trigonal Rb2NaFeH6 (space group P-3m1) / GGA-PBEsol (remark: doubtful) / largest local magnetic moment (spin contribution): 1.101 μ_B
triclinic CuS2O7 (space group P-1), 3 GPa / GGA-PBEsol / largest local magnetic moment (spin contribution): 0.664 μ_B
cubic Ba2RuBiO6 (space group Fm-3m) / AM05 (remark: not the ground state) / largest local magnetic moment (spin contribution): 1.482 μ_B
rhombohedral SrFeSb2O6 (space group R3) / HSE (remark: doubtful: the run may have ended in a false, metastable or unconverged electronic or spin state) / largest local magnetic moment (spin contribution): 3.799 μ_B
trigonal Cs2UI6 (space group P-3m1) / v2-sregTM / largest local magnetic moment (spin contribution): 2.101 μ_B
monoclinic Ba4CuNiF12 (space group C2/m) / r²SCAN / largest local magnetic moment (spin contribution): 1.641 μ_B
triclinic C12H16Cl2CuN4O8 (space group P-1) / r²SCAN / largest local magnetic moment (spin contribution): 0.001 μ_B
rhombohedral MgCr3VS8 (space group R3m) / r²SCAN / largest local magnetic moment (spin contribution): 2.959 μ_B
trigonal BaTaCoO6 (space group P312) / PBEsol+SOC / largest local magnetic moment (spin contribution): 1.229 μ_B / maximum absolute m_orb over all atomic sites: 0.034 μ_B
monoclinic Ni2Pd8Ga (space group C2/m), spin-polarized, FM / LDA (remark: doubtful: the smearing may have much effect on the result) / largest local magnetic moment (spin contribution): 0.676 μ_B
Cr2TiTe2Se2 (space group Cm), -1.5% uniaxial strain along [100] / HSE / largest local magnetic moment (spin contribution): 3.511 μ_B
LaCrO3 (space group Pnma) / LAK (remark: not the ground state) / largest local magnetic moment (spin contribution): 2.800 μ_B [observed: ordered moment = 2.8 μB (powder, for Cr, neutron diffraction)]
rhombohedral AcCuF6 (space group R-3m) / PBEsol+SOC (remark: not the ground state) / largest local magnetic moment (spin contribution): 1.078 μ_B / maximum absolute m_orb over all atomic sites: 0.090 μ_B
Rb2ReF6 (space group P-3m1), on the lattice of K2ReF6 / OFR2 / largest local magnetic moment (spin contribution): 2.486 μ_B
hexagonal BaFe4O7 (space group P6_3/m), uniaxial strain ε = +0.75% along [1-100] / HSE12 (remark: not the ground state) / largest local magnetic moment (spin contribution): 4.255 μ_B
cubic Rb2UBr6 (space group Fm-3m), +4.5% (001) biaxial strain / GGA-PBEsol / largest local magnetic moment (spin contribution): 1.919 μ_B / strain energy: 5.267 meV per atom / ⟨σ∥⟩ (tension positive): 0.495 GPa
monoclinic Ca2RuSbO6 (space group C2/m) / HSE / largest local magnetic moment (spin contribution): 0.844 μ_B
monoclinic Mn2GeCl6 (space group C2/m), ↑↓↑↓ spin order / optB86b-vdW+U / largest local magnetic moment (spin contribution): 4.643 μ_B / ΔE vs. the calculation with initially parallel spins: 0.341 meV per Mn atom
monoclinic CrRh2Se4 (space group C2/m), parallel spins / LDA / largest local magnetic moment (spin contribution): 2.174 μ_B
rhombohedral CsOsF6 (cesium hexafluoroosmate(V)) (space group R-3m) / PBE0 / largest local magnetic moment (spin contribution): 1.510 μ_B
rhombohedral TiRhCoSn (space group R3m) / r²SCAN / largest local magnetic moment (spin contribution): 1.607 μ_B
monoclinic NaTiSe2 (space group C2/c) / PBEsol+SOC / largest local magnetic moment (spin contribution): 0.845 μ_B / maximum absolute m_orb over all atomic sites: 0.007 μ_B
rhombohedral NaHoO2 (space group R-3m) / PBEsol+U / largest local magnetic moment (spin contribution): 3.938 μ_B
trigonal LaRh2O6 (space group P-31m), -2.4% (10-10) biaxial strain / HSE / largest local magnetic moment (spin contribution): 0.786 μ_B